First-principles data

Within HSE06+D3, CaClAt (space group P4/nmm) is found to have a lattice constant a of 4.647 Å, a length of lattice vector c of 8.265 Å, a volumetric mass density of 5.312 g cm⁻³, an average distance from each atom to its closest neighbor of 3.090 Å and a mean nearest-neighbour (NN) distance of chlorine for a coordination number of 4 of 2.860 Å.
tetragonal ordered Ga$_{0.5}$Al$_{0.5}$N (space group P4/nmm, No. 129) (P = 4 GPa) was studied in r2SCAN, where its lattice constant a equals 2.907 Å, its length of lattice vector c equals 8.245 Å, its volumetric mass density equals 5.946 g cm⁻³, its average distance from each atom to its closest neighbor equals 2.016 Å, its min. N–1NN distance equals 1.985 Å and its maximum distance from N to its first-shell neighbors equals 2.143 Å.
Measurements on NbO (Pm-3m) at ambient pressure find a = 4.211 Å (298 K, stoichiometric NbO1.000) and a density of 7.3 g/cm³ (X-ray). Within r2SCAN, cubic NbO (space group Pm$\bar{3}$m, No. 221) (P = 10 GPa) is found to have a lattice constant a of 4.167 Å, a volumetric mass density of 7.496 g cm⁻³, an average distance from each atom to its closest neighbor of 2.084 Å, a min. O–1NN distance of 2.084 Å, a maximum distance from O to its first-shell neighbors of 2.084 Å and a volumetric strain of -3.503 %.
When unstrained AgAlO2 (2H, P63/mmc) is measured, a = 2.896, c = 12.219 Å (single crystal, X-ray diffraction). Within r2SCAN, 2H-AgAlO$_2$ (uniaxially strained by +3% along [0001]) is found to have a lattice constant a of 2.868 Å, a length of lattice vector c of 12.63 Å, a volumetric mass density of 6.159 g cm⁻³, an average distance from each atom to its closest neighbor of 1.988 Å, a min. Al–1NN distance of 1.925 Å and a maximum distance from Al to its first-shell neighbors of 1.925 Å.
Measurements on unstrained SnCl2 (Pnma) find a density of 3.95 g/cm³ (given as specific gravity). monoclinic SnCl$_2$ (space group C2/m, No. 12) (under biaxial strain of -1.2% in the (100) plane) was studied in r2SCAN+rVV10, where its lattice constant a equals 12.54 Å, its cell length b equals 4.117 Å, its length of lattice vector c equals 9.405 Å, its volumetric mass density equals 3.893 g cm⁻³, its average distance from each atom to its closest neighbor equals 2.733 Å and its min. Cl–1NN distance equals 2.632 Å.
Within r2SCAN, orthorhombic Ta$_2$TiMoSi$_4$ (space group Pmm2, No. 25) is found to have a lattice constant a of 3.003 Å, a cell length b of 7.993 Å, a volumetric mass density of 8.396 g cm⁻³ and an average distance from each atom to its closest neighbor of 2.608 Å.
Measurements on CuAlTe2 (I-42d) find a = 5.976, c = 11.8 Å (chalcopyrite, 298 K) and a density of 5.5 g/cm³ (chalcopyrite). Within HSE06, chalcopyrite CuAlTe$_2$ is found to have a lattice constant a of 6.071 Å, a length of lattice vector c of 12.01 Å, a volumetric mass density of 5.189 g cm⁻³, an average distance from each atom to its closest neighbor of 2.613 Å, a min. Te–1NN distance of 2.606 Å and a maximum distance from Te to its first-shell neighbors of 2.632 Å.
orthorhombic ordered Cd$_{0.5}$Zn$_{0.5}$S$_{0.75}$Se$_{0.25}$ (space group Amm2, No. 38) was studied in r2SCAN, where its lattice constant a equals 3.990 Å, its cell length b equals 8.035 Å, its length of lattice vector c equals 11.54 Å, its volumetric mass density equals 4.766 g cm⁻³, its average distance from each atom to its closest neighbor equals 2.415 Å and its mean nearest-neighbour (NN) distance of zinc for a coordination number of 4 equals 2.385 Å.
Experimentally, LiNbO3 (R3c) has a = 5.148, c = 13.863 Å (single crystal, congruent composition) and a density of 4.7 g/cm³ (single crystal, Li-deficient). Within r2SCAN, ferroelectric LiNbO$_3$ is found to have a lattice constant a of 5.137 Å, a length of lattice vector c of 13.88 Å, a volumetric mass density of 4.642 g cm⁻³, an average distance from each atom to its closest neighbor of 1.913 Å, a min. Li–1NN distance of 2.049 Å and a maximum distance from Li to its first-shell neighbors of 2.239 Å.
As measured, CoC2N2S2 (C2/m) at ambient pressure has a density of 1.955 g/cm³. As measured, CoC2N2S2 (C2/m) has a = 10.612, b = 3.709, c = 6.14 Å (1.5 K, neutron powder diffraction, on the paper's own axes). monoclinic CoC$_2$N$_2$S$_2$ (space group C2/m, No. 12) (P = 1 GPa) was studied in r2SCAN+rVV10, where its lattice constant a equals 10.49 Å, its cell length b equals 3.636 Å, its length of lattice vector c equals 5.883 Å, its volumetric mass density equals 2.679 g cm⁻³, its average distance from each atom to its closest neighbor equals 1.416 Å and its min. S–1NN distance equals 1.639 Å.
Within r2SCAN, tetragonal HfWSi (space group P4/nmm, No. 129) is found to have a lattice constant a of 3.753 Å, a length of lattice vector c of 7.155 Å, a volumetric mass density of 12.87 g cm⁻³, an average distance from each atom to its closest neighbor of 2.675 Å and a mean nearest-neighbour (NN) distance of tungsten for a coordination number of 8 of 2.651 Å.
In the lab, Ag2PbO2 (C2/c) shows b = 8.704 Å (crystal structure refinement, on the paper's own axes). Within r2SCAN, monoclinic Ag$_2$PbO$_2$ (space group C2/c, No. 15) is found to have a lattice constant a of 8.669 Å, a cell length b of 8.907 Å, a length of lattice vector c of 6.085 Å, a volumetric mass density of 8.548 g cm⁻³, an average distance from each atom to its closest neighbor of 2.124 Å and a β (conventional cell) of 131.2 degrees.
Within HSE06, monoclinic ordered Cd$_{0.25}$Zn$_{0.75}$S$_{0.75}$Te$_{0.25}$ (space group Cm, No. 8) (uniaxially strained by +3% along [100]) is found to have a lattice constant a of 15.50 Å, a cell length b of 3.986 Å, a length of lattice vector c of 7.001 Å, a volumetric mass density of 4.669 g cm⁻³, an average distance from each atom to its closest neighbor of 2.438 Å and a min. Te–1NN distance of 2.576 Å.
tetragonal Cs$_2$YbCl$_4$ (space group I4/mmm, No. 139) (under biaxial strain of +0.75% in the (001) plane) was studied in PBEsol (remark: doubtful), where its lattice constant a equals 5.307 Å, its min. Cl–1NN distance equals 2.653 Å and its maximum distance from Cl to its first-shell neighbors equals 2.660 Å.
trigonal CuRhS$_2$ (space group P$\bar{3}$m1, No. 164) was studied in HSE06, where its lattice constant a equals 3.551 Å, its length of lattice vector c equals 5.563 Å, its volumetric mass density equals 6.301 g cm⁻³, its average distance from each atom to its closest neighbor equals 2.437 Å and its mean nearest-neighbour (NN) distance of copper for a coordination number of 8 equals 2.622 Å.
As measured, Hf3N4 (I-43d) has a = 6.701 Å (Th3P4 type) and a density of 13.06 g/cm³ (cubic (c-Hf3N4)). Within r2SCAN, cubic Hf3N4 (space group I-43d) is found to have a lattice constant a of 6.684 Å, a volumetric mass density of 13.16 g cm⁻³, an average distance from each atom to its closest neighbor of 2.187 Å and a shortest interatomic distance involving Hf of 2.187 Å.
Experimentally, unstrained SiC (2H wurtzite, P63mc) has a = 3.079, c = 5.053 Å (single crystal, X-ray diffraction) and a density of 3.2 g/cm³ (single crystal, X-ray density, X-ray diffraction). Within r2SCAN, wurtzite SiC (under biaxial strain of +0.75% in the (11$\bar{2}$0) plane) is found to have a lattice constant a of 3.090 Å, a length of lattice vector c of 5.085 Å, a volumetric mass density of 3.182 g cm⁻³, an average distance from each atom to its closest neighbor of 1.887 Å, a min. C–1NN distance of 1.887 Å and a maximum distance from C to its first-shell neighbors of 1.909 Å.
Within r2SCAN+D3(BJ), trigonal HfSnS$_2$Se$_2$ (space group P$\bar{3}$m1, No. 164) (under biaxial strain of -1% in the (0001) plane) is found to have a lattice constant a of 3.666 Å, a length of lattice vector c of 12.17 Å, a volumetric mass density of 6.087 g cm⁻³, an average distance from each atom to its closest neighbor of 2.608 Å, a min. S–1NN distance of 2.571 Å and a maximum distance from S to its first-shell neighbors of 2.571 Å.
Within r2SCAN, BaCa3Se4 (space group P4/mmm) is found to have a lattice constant a of 4.371 Å, a length of lattice vector c of 12.23 Å, a volumetric mass density of 4.077 g cm⁻³, an average distance from each atom to its closest neighbor of 2.965 Å, a min. Ba–1NN distance of 3.091 Å and a maximum distance from Ba to its first-shell neighbors of 3.212 Å.
Within r2SCAN+D3(BJ), rhombohedral Bi$_3$AsSe$_3$Te$_3$ (space group R3m, No. 160) is found to have a lattice constant a of 4.180 Å, a length of lattice vector c of 59.74 Å, a volumetric mass density of 7.282 g cm⁻³ and an average distance from each atom to its closest neighbor of 2.927 Å.
Measurements on TaC (Fm-3m) find a = 4.456 Å and a density of 14.3 g/cm³ (298 K). B1 TaC was studied in r2SCAN, where its lattice constant a equals 4.462 Å, its volumetric mass density equals 14.42 g cm⁻³, its average distance from each atom to its closest neighbor equals 2.231 Å, its min. Ta–1NN distance equals 2.231 Å and its maximum distance from Ta to its first-shell neighbors equals 2.231 Å.
AgTlGeF6 (space group P312) (-1.5% biaxial strain in the (0001) plane) was studied in r2SCAN, where its lattice constant a equals 5.797 Å, its volumetric mass density equals 5.176 g cm⁻³, its average distance from each atom to its closest neighbor equals 1.984 Å, its min. Ge–1NN distance equals 1.807 Å, its maximum distance from Ge to its first-shell neighbors equals 1.807 Å and its lattice strain perpendicular to the (0001) planes equals 2.707 %.
Within r2SCAN, Ca3La2 (space group R-3m) is found to have a lattice constant a of 3.842 Å, a length of lattice vector c of 48.01 Å, a volumetric mass density of 3.230 g cm⁻³, an average distance from each atom to its closest neighbor of 3.771 Å, a min. Ca–1NN distance of 3.842 Å and a maximum distance from Ca to its first-shell neighbors of 3.963 Å.
Within r2SCAN, Sr2RuGa (space group R3m) is found to have a lattice constant a of 4.272 Å, a length of lattice vector c of 25.07 Å, a volumetric mass density of 4.349 g cm⁻³, an average distance from each atom to its closest neighbor of 2.858 Å, a min. Ru–1NN distance of 2.467 Å and a maximum distance from Ru to its first-shell neighbors of 2.467 Å.